Computed values

Task: estimate the r2SCAN+SOC result for WVC2 (R-3m).
Answer: density of states within about 0.2 eV of the Fermi level 0.520 states/eV per atom and mean Fermi velocity 5.721 10⁵ m/s

Q: What does DFT-HSE06 give for MoNi2P2 (P-3m1) (remark: without LO-TO splitting)?
A: The highest zone-center phonon is 431 cm-1.

Task: estimate the rSCAN result for CsCl-type cobalt monosilicide.
Answer: calculated band gap 0.0 eV

Task: estimate the DFT-PBEsol result for La2PdGe (Amm2).
Answer: lowest optical phonon at the zone centre (negative if imaginary) 74.35 cm⁻¹

Task: estimate the DFT (LDA) result for ordered CdS0.75Se0.25 (I4/mmm) (remark: doubtful: it includes the strain energy of another functional's geometry).
Answer: formation energy -0.5 eV/atom

Q: What does DFT-r2SCAN give for Al2BP3 (P3m1) (at a pressure of 4.5 GPa)?
A: The calculated band gap is 1.2 eV.

Q: What does DFT-r2SCAN give for Pt4NbV3 (I4/mmm) (remark: without LO-TO splitting)?
A: The highest zone-center phonon is 263 cm-1.

Task: estimate the DFT-HSE06 result for B1 indium(III) nitride (+3% [110] uniaxial strain).
Answer: volume 13 Å³/atom
As measured, unstrained InN (P63mc) has a volume of 15.39 Å³/atom (diffraction).

Task: estimate the HISS+SOC result for Cd2Si2PSb3 (C2).
Answer: volume 27 Å³/atom

Task: estimate the MS0 result for MgCu (Cmcm) (on the lattice of MgZn).
Answer: density of states within about 0.2 eV of the Fermi level 0.352 states/eV per atom and mean Fermi velocity 9.466 10⁵ m/s

Q: What does r2SCAN+rVV10 give for AgNi2AlO4 (I-42m)?
A: The volume is 11 Å³/atom.

Task: estimate the DFT-HSE06 result for TiRh2Ga (I4/mmm).
Answer: calculated band gap 0.0 eV

Task: estimate the DFT-HSE06 result for In5PAs2Sb2 (Imm2).
Answer: calculated band gap 0.3 eV

Q: What does r2SCAN+rVV10 give for NbPt3S8 (P-3m1) (lattice fixed to that of NbSn3S8)?
A: The mean distance to the nearest neighbour is 2.435 Å and the mean distance from the Pt site to its 6 nearest neighbours is 2.429 Å.

Task: estimate the RPA@r2SCAN result for Y2SH4 (R-3m).
Answer: formation energy -1.2 eV/atom

Q: What does DFT-r2SCAN give for BaPdSiGe2 (I4mm)?
A: The density of states within about 0.2 eV of the Fermi level is 0.378 states/eV per atom.

Task: estimate the DFT-PBEsol result for NaAlAsH (P63mc) (remark: without LO-TO splitting).
Answer: highest zone-center phonon 1604 cm-1

Task: estimate the DFT-HSE06 result for chalcopyrite ZnGeAs2 (I-42d).
Answer: lattice constant a 5.700 Å, lattice constant c 11.22 Å, density 5.246 g/cm³ and mean distance to the nearest neighbour 2.449 Å
Experimentally, it has a = 5.672, c = 11.153 Å (chalcopyrite, 298 K) and a density of 5.32 g/cm³ (chalcopyrite).

Q: What does DFT-HSE06 give for MgZn4SSe4 (R3m) (at 3 GPa)?
A: The calculated band gap is 2.8 eV.

Q: What does DFT-PBEsol give for Ga4Al3P7 (R3m) (on the lattice of Ga4Al3As7)?
A: The calculated band gap is 1.2 eV.

Q: What does PET-OMat-S+D3(BJ) (machine-learned potential) give for AgCuIn2Te4 (I-4) (at 1 GPa)?
A: The volume is 31 Å³/atom.

Task: estimate the DFT-PBEsol result for Pb4Hg2Se2TeS3 (C2) (remark: doubtful: the gap is so narrow that the bands may be inverted).
Answer: electron effective mass 0.26 m_e

Q: What does HSE12 give for ScPtPd2 (P4/mmm) (at a pressure of 10 GPa)?
A: The calculated band gap is 0.0 eV.

Task: estimate the DFT-HSE06 result for GaAlIn3BAs6 (Cm).
Answer: volume 24 Å³/atom